DFT results

r²SCAN run on Co4Ni [Immm, #71] finished: net magnetic moment = 1.60 μB per atom
r²SCAN run on MoAg7 [I4/mmm, #139] (remark: not the ground state) finished: net magnetic moment = 0.00 μB per atom
r²SCAN run on Ce2Ru2Al2C [C2/m, #12], -1.5% uniaxial strain along [100] (remark: doubtful: the run may have ended in a false, metastable or unconverged electronic or spin state) finished: net magnetic moment = 0.24 μB per atom
GGA-PBEsol run on Ti4CrMoCo2 [P4/mmm, #123] finished: net magnetic moment = 0.04 μB per atom
r²SCAN run on Gd2Pd6In [P-3m1, #164], +1.5% uniaxial strain along [0001], other dimensions held finished: net magnetic moment = 1.60 μB per atom
mBEEF run on Sr2TiRuO6 [I4/mmm, #139] finished: net magnetic moment = 0.20 μB per atom
HSE run on Sc5MnPd4 [P4/mmm], spins alternating (001) planes finished: net magnetic moment = 0.00 μB per atom
GGA-PBEsol run on Mn3Pt5 [P2/m, #10], +1% biaxial strain in the (001) plane, other dimensions held finished: net magnetic moment = 0.00 μB per atom
r²SCAN run on RuCuC5N6O [I4mm, #107] finished: net magnetic moment = 0.07 μB per atom
HSE run on full-Heusler MnCo2Si, +2% biaxial strain in the (111) plane, other dimensions held finished: net magnetic moment = 1.28 μB per atom [expt.: unstrained MnCo2Si (Heusler L2_1, Fm-3m): saturation moment per atom 1.25 μB (low temperature magnetometry)]
GGA-PBEsol run on Sr2NiTeO6 [I4/m, #87] (remark: not the ground state) finished: net magnetic moment = 0.20 μB per atom
TASK run on RbCrSe2 [C2/c] finished: net magnetic moment = 0.00 μB per atom
SCAN run on Mo3Co2Cu3 [R32, #155], on the lattice of Mo3Rh2Cu3 finished: net magnetic moment = 0.31 μB per atom
AM05+SOC run on Mn2CoNi9 [P4/mmm, #123] finished: net magnetic moment = 1.16 μB per atom
rVV10 run on NiOF3 [C2/m, #12], -0.8% uniaxial strain along [010] finished: net magnetic moment = 0.40 μB per atom
r²SCAN run on MnPd8 [I4/mmm, #139], spins alternating (110) planes finished: net magnetic moment = 0.00 μB per atom